Simulation summary

Within SevenNet-l3i5 (machine-learned potential), rhombohedral In3GaAl4O12 (R3, #146) is found to have a V/N of 10.3 A^3/atom.

Within PBEsol, SrFe2ZrO6 (P4/mmm) (at 12 GPa) is found to have a ΔV/V of -5.731 %.

Within PBE, trigonal MgZn2S2Se (P3m1, #156) (+1.5% biaxial strain in the (0001) plane) is found to have an a-axis length of 4.040 Å, a lattice parameter c of 9.646 Å, a density of 3.632 g/cm³, a nearest-neighbor distance averaged over all atoms of 2.422 Å, a shortest center-to-vertex distance in the Mg coordination polyhedron of 2.461 Å and a longest center-to-vertex distance in the Mg coordination polyhedron of 2.473 Å.

monoclinic Sb4Bi3Br3 (C2/m, #12) (on the lattice of Sb4Bi3Cl3) was studied in PBE, where its nearest-neighbor distance averaged over all atoms equals 2.967 Å and its average distance from the Br site to the atoms in its nearest-neighbour shell equals 3.071 Å.

In the lab, SrHfO3 (Pnma) shows a band gap of 6.1 eV (film, spectroscopic ellipsometry). Within PBEsol, cubic perovskite strontium hafnate (+1.6% uniaxial strain along [110]) is found to have a calculated direct band gap of 3.958 eV.

orthorhombic ordered TiGa0.5Al0.5 (Pmm2, #25) was studied in LDA, where its V/N equals 15.0 A^3/atom.

Within PBE0@PBE, monoclinic GeSn2N4 (P21/m, #11) (at 5 GPa) is found to have a calculated direct band gap of 2.771 eV.

Within PBEsol, orthorhombic titanium orthosilicate (TiSiO4) (C2221, #20) (on the lattice of GeSiO4) is found to have a calculated VBM–CBM gap of 4.15 eV.

monoclinic copper thiophosphate (Cu3PS4) (Pm, #6) (+1.6% biaxial strain in the (001) plane) was studied in LDA, where its density of states within about 0.2 eV of the Fermi energy equals 0.379 states/eV per atom, its E_strain equals 4.890 meV per atom and its mean biaxial stress (tension positive) equals 2.865 GPa.

trigonal Mg3STe2 (P3m1, #156) was studied in GW (G0W0@PBE), where its calculated direct band gap equals 2.882 eV.

Within PBE+U, monoclinic Gd2Y6Rh5C12 (C2/m, #12) is found to have a formation energy per atom of -0.38 eV per atom.

Within MACE-MPA-0 (machine-learned potential), trigonal InGaNAs (P3m1, #156) (remark: without LO-TO splitting) is found to have a highest-frequency Γ mode without LO–TO splitting of 544 cm⁻¹.